Computed values

orthorhombic Fe₂Mn (Cmcm), +2.4% (100) biaxial strain / mBEEF / average DOS within approximately ±0.2 eV of the Fermi level: 1.240 states/eV per atom
monoclinic In₂Ag₃Cu (P2/m) / PBEsol (remark: doubtful: it relaxed to a cell whose proportions differ from the given one's by over 8%) / average DOS within approximately ±0.2 eV of the Fermi level: 0.299 states/eV per atom / VRH shear modulus G: 17.59 GPa / Hill-averaged Young's modulus: 49.79 GPa / isotropically averaged Drude plasma energy: 8.088 eV / ⟨ρλ⟩ (orientational average): 9.231 10⁻¹⁶ Ω m² / Poisson's ratio νH in the Hill approximation: 0.416
hexagonal Mn3Sn (P63/mmc) / PBEsol / average DOS within approximately ±0.2 eV of the Fermi level: 1.042 states/eV per atom / spin polarisation near the Fermi level: 23.25 % / maximum spin magnetic moment on a single atom: 1.659 μB; vs experimental value: ordered moment 3 μB (hexagonal, AB-stacked breathing kagome, for Mn, neutron diffraction)
tetragonal PdTa₂ (P4/nmm), [001], [100] shear strain component = +0.75% / PBEsol / average DOS within approximately ±0.2 eV of the Fermi level: 0.807 states/eV per atom / E(ε) − E(0): 0.296 meV/atom / τ: 0.741 GPa
hexagonal GaW₄C₂As (P6̄m2) / PBEsol / average DOS within approximately ±0.2 eV of the Fermi level: 0.534 states/eV per atom
Ru2Ge (P-62m) / HSE06 / average DOS within approximately ±0.2 eV of the Fermi level: 0.298 states/eV per atom
cubic Nb₃HfC₄ (Pm3̄m) / LDA / average DOS within approximately ±0.2 eV of the Fermi level: 0.309 states/eV per atom
trigonal TiVSi₂C₄ (P3m1), lattice parameters set to WTiSi₂C₄ values / BLYP / average DOS within approximately ±0.2 eV of the Fermi level: 0.367 states/eV per atom
Ti3Cu (Pm-3n) / OFR2 / average DOS within approximately ±0.2 eV of the Fermi level: 1.190 states/eV per atom
monoclinic Ta₆O (C2/m), -1.2% (001) biaxial strain / HSE12s+SOC / average DOS within approximately ±0.2 eV of the Fermi level: 0.411 states/eV per atom / E(ε) − E(0): 5.629 meV/atom / half-trace of the in-plane stress tensor (compression negative): -4.735 GPa
LaRh2B2P (I4/mmm) / r2SCAN / average DOS within approximately ±0.2 eV of the Fermi level: 0.087 states/eV per atom
orthorhombic Ir₅V₃ (Amm2) / r²SCAN+D3(BJ) / average DOS within approximately ±0.2 eV of the Fermi level: 0.739 states/eV per atom
cubic MgNiCoMn (F4̄3m) / WC / average DOS within approximately ±0.2 eV of the Fermi level: 0.521 states/eV per atom / avg. Fermi velocity vF: 1.728 10⁵ m/s / spin polarisation near the Fermi level: 59.63 % / maximum spin magnetic moment on a single atom: 2.792 μB
tetragonal SnBa₄P (P4/mmm) / HSE06 / average DOS within approximately ±0.2 eV of the Fermi level: 0.510 states/eV per atom
orthorhombic Al₄Cu₂Ir (Cmmm) / r2SCAN / average DOS within approximately ±0.2 eV of the Fermi level: 0.221 states/eV per atom
Y2NBi (P4/nmm) / r2SCAN / average DOS within approximately ±0.2 eV of the Fermi level: 0.069 states/eV per atom
hexagonal AuLaSb (P6₃mc) / HSE06 / average DOS within approximately ±0.2 eV of the Fermi level: 0.488 states/eV per atom
Zr6Nb (R-3) / BLYP / average DOS within approximately ±0.2 eV of the Fermi level: 1.408 states/eV per atom
Pd3Ga (Pm-3m) / LDA / average DOS within approximately ±0.2 eV of the Fermi level: 0.874 states/eV per atom / avg. Fermi velocity vF: 3.346 10⁵ m/s
trigonal AuMgBa₂ (P3m1) / SG4 / average DOS within approximately ±0.2 eV of the Fermi level: 1.085 states/eV per atom / isotropically averaged Drude plasma energy: 2.669 eV / free-carrier plasma energy in the ab plane: 2.712 eV / Drude plasma energy ħω_p along the c axis: 2.582 eV / ⟨ρλ⟩ (orientational average): 21.31 10⁻¹⁶ Ω m² / resistivity–mean free path product in the basal plane: 22.05 10⁻¹⁶ Ω m²
monoclinic TiSn₂Te₆ (C2/m) / rev-vdW-DF2 / average DOS within approximately ±0.2 eV of the Fermi level: 0.640 states/eV per atom
Ta3Pt (Pm-3n) / PBEsol / average DOS within approximately ±0.2 eV of the Fermi level: 1.230 states/eV per atom / VRH shear modulus G: 104.3 GPa / Hill-averaged Young's modulus: 273.7 GPa / C11: 464.3 GPa / C12: 131.9 GPa / C44: 75.64 GPa
tetragonal ZnCuLa₄ (P4/mmm) / HSE06 (remark: doubtful) / average DOS within approximately ±0.2 eV of the Fermi level: 0.767 states/eV per atom
hexagonal AlGaPt₂Zr₂ (P6̄m2) / PBEsol+SOC / average DOS within approximately ±0.2 eV of the Fermi level: 0.607 states/eV per atom